## AgAuTl2O4 [P-6m2]
BLYP results
remark: doubtful
density of states within about 0.4 eV of the Fermi energy: 0.156 states/eV per atom

## epsilon-tricobalt nitride
GGA-PBEsol results
density of states within about 0.4 eV of the Fermi energy: 1.246 states/eV per atom
near-E_F spin polarization: -43.35 %
largest on-site spin moment: 0.835 Bohr magnetons

## Hf3Zr3C2N2 [R32], (1,1) superlattice
revPBE results
density of states within about 0.4 eV of the Fermi energy: 0.576 states/eV per atom

## ZrNbC2 [P4/mmm]
WC results
density of states within about 0.4 eV of the Fermi energy: 0.314 states/eV per atom

## HfTaZr2Nb2N6 [P3m1], 1 + 1 superlattice
r²SCAN results
density of states within about 0.4 eV of the Fermi energy: 0.372 states/eV per atom

## Mn3Fe3SnGe [P3m1], (2,2) superlattice
DFT-LDA results
density of states within about 0.4 eV of the Fermi energy: 1.034 states/eV per atom
near-E_F spin polarization: 8.86 %
largest on-site spin moment: 1.814 Bohr magnetons

## Pd [Fm-3m]
r²SCAN results
remark: doubtful
density of states within about 0.4 eV of the Fermi energy: 1.590 states/eV per atom

## Sc2ZrAs2SeS [Pmm2], 2 + 2 superlattice
GGA-PBE results
density of states within about 0.4 eV of the Fermi energy: 0.376 states/eV per atom

## TaNbCN [P3m1], (4,4) superlattice
GGA-PBE results
density of states within about 0.4 eV of the Fermi energy: 0.360 states/eV per atom

## ZrTaCP [P4/mmm]
GGA-PBEsol results
density of states within about 0.4 eV of the Fermi energy: 0.404 states/eV per atom

## TaSF2 [P4/mmm]
r2SCAN+rVV10 results
remark: doubtful
density of states within about 0.4 eV of the Fermi energy: 0.441 states/eV per atom

## AgAu [P4/mmm], 1 + 1 superlattice
GGA-PBEsol results
density of states within about 0.4 eV of the Fermi energy: 0.244 states/eV per atom
unscreened plasma energy averaged over polarisation directions: 8.362 eV
basal-plane Drude plasma energy ħω_p: 8.371 eV
Drude plasma frequency for light polarized along c: 8.343 eV
direction-averaged resistivity scaling figure of merit (ρ_0λ): 9.359 10⁻¹⁶ Ω m²
in-plane ρ_0 × λ (⊥ c): 9.111 10⁻¹⁶ Ω m²
lab value: Au0.5Ag0.5 (alloy, Fm-3m): plasma energy 9.02 eV (film, Drude term of a Drude plus two-critical-point model)

## SrFeO2 [P4/mmm]
revPBE results
density of states within about 0.4 eV of the Fermi energy: 0.462 states/eV per atom
near-E_F spin polarization: -61.40 %
largest on-site spin moment: 2.757 Bohr magnetons
lab value: ordered moment 3.6 μB (for Fe, 10 K, neutron powder diffraction)

## Mg2AuAgZnCd [P-6m2], (1,1) superlattice
GGA-PBEsol results
density of states within about 0.4 eV of the Fermi energy: 0.275 states/eV per atom

## CuAuAgIn [P4/mmm], (1,1) superlattice
WC results
density of states within about 0.4 eV of the Fermi energy: 0.274 states/eV per atom

## Hf2S2TeSe [P3m1]
GGA-PBEsol results
density of states within about 0.4 eV of the Fermi energy: 0.168 states/eV per atom

## Pd3CoSeSTe2 [P3m1], (1,1) superlattice
GGA-PBE results
density of states within about 0.4 eV of the Fermi energy: 0.695 states/eV per atom

## Be4CuCd [F-43m]
DFT-LDA results
remark: doubtful
density of states within about 0.4 eV of the Fermi energy: 0.150 states/eV per atom

## cobalt monoboride [Cmcm]
rev-vdW-DF2 results
density of states within about 0.4 eV of the Fermi energy: 0.467 states/eV per atom

## Mg3Sb2P4 [P-43m]
r2SCAN+SOC results
density of states within about 0.4 eV of the Fermi energy: 0.225 states/eV per atom

## HfZrN [Cmmm], (1,1) superlattice
GGA-PBEsol results
density of states within about 0.4 eV of the Fermi energy: 0.462 states/eV per atom

## Mn2Fe2Pt2CoNi [Pm], (1,1) superlattice
LAK results
remark: doubtful: the average over energy may be far from the value at the Fermi level itself, and can even change the other way
density of states within about 0.4 eV of the Fermi energy: 0.496 states/eV per atom

## MoVTeSSe2 [P3m1], 1 + 1 superlattice
r²SCAN results
density of states within about 0.4 eV of the Fermi energy: 0.160 states/eV per atom
near-E_F spin polarization: -33.34 %
largest on-site spin moment: 1.058 Bohr magnetons

## Ag3Au3InSn [P-6m2], (3,3) superlattice
DFT-LDA results
remark: doubtful: the average over energy may be far from the value at the Fermi level itself, and can even change the other way
density of states within about 0.4 eV of the Fermi energy: 0.300 states/eV per atom